Cu2AuIn2 [P3m1, No. 156], (10-10) biaxial strain, ε = +1% by r2SCAN meta-GGA → mean density of states in a window of roughly ±0.2 eV centred on EF 0.241 states/eV per atom
Zn2SnS3 [P-3m1, No. 164] by PET-OMat-S (machine-learned potential) → atomic volume 19.2 Å³ per atom
RbN2 [I4/mmm, No. 139] by DFT (PBE) → lowest optical phonon frequency at Γ (imaginary shown as negative) 154.9 cm^-1
Ba3ZrTi2O9 [P4/mmm, No. 123] by MACE-MPA-0 (machine-learned potential) → atomic volume 13.9 Å³ per atom
tetragonal Ruddlesden-Popper Sr3Hf2O7 [I4/mmm], at 5 GPa by DFT (PBE) → lattice parameter a 4.085 Å, unit-cell edge length c 20.78 Å, ρ_calc 7.010 g/cc, ⟨dNN⟩ 2.174 Å, smallest first-neighbour distance of hafnium 2.043 Å, first-shell Hf bond distance (max.) 2.073 Å
hcp silver, (0001) biaxial strain, ε = -2% by SCC-DFTB (tight binding) → atomic volume 19.0 Å³ per atom [experimental value: unstrained Ag (P63/mmc): volume 17.81 Å³/atom (diffraction)]
α-silicon nitride [P31c, No. 159], [0001] axis strained uniaxially by +0.8% by DFT (PBEsol) → average Poisson strain -0.185 %
CaSrTi2O6 [Amm2], -1% biaxial strain in the (001) plane by DFT-LDA → average electron effective mass 0.54 m₀
CuAlTi2O6 [R3, No. 146], (0001) biaxial strain, ε = +1.2% by MACE-MPA-0 (machine-learned potential) → atomic volume 10.3 Å³ per atom
InGa2Sb3 [C222, No. 21] by PET-OMat-S+D3(BJ) (machine-learned potential) → Hill shear modulus 23.41 GPa, aggregate Young's modulus Y (VRH) 60.09 GPa, Poisson's ratio (Voigt–Reuss–Hill average) 0.283, calculated Vickers hardness (empirical relation) 3.535 GPa, polycrystalline P-wave velocity 3.729 km/s, polycrystalline transverse sound velocity 2.050 km/s
SnGeSTe [R3m], +2.25% shear strain between [1-100] and [0001] by SCAN → hole effective mass (harmonic mean over directions) 0.113 m₀
MoReS4 [P-6m2, No. 187] by r²SCAN+rVV10 → mean density of states in a window of roughly ±0.2 eV centred on EF 0.396 states/eV per atom, spin polarisation in the vicinity of the Fermi level 65.13 %, maximum local spin moment 0.764 Bohr magnetons
HfGeSi2O8 [Imm2, No. 44], (001) biaxial strain, ε = -2% by PET-MAD-S 1.6+D3(BJ) (machine-learned potential) → energy relative to the unstrained structure 10.74 meV per atom, mean in-plane stress σ∥ (positive = tensile) -9.575 GPa
diamond-cubic germanium by PET-OMat-S (machine-learned potential) → bulk elastic modulus 56 GPa [experimental value: bulk modulus 77 GPa (diamond cubic)]
CuFeV4O12 [P-1], -0.5% uniaxial strain along [100] by DFT-LDA → lattice parameter a 5.002 Å, unit-cell edge length b 6.645 Å, unit-cell edge length c 7.011 Å, ρ_calc 4.008 g/cc, ⟨dNN⟩ 1.720 Å, smallest first-neighbour distance of oxygen 1.639 Å
WSSe, isolated sheet by DFT (PBEsol) (remark: doubtful) → work function Φ 4.83 eV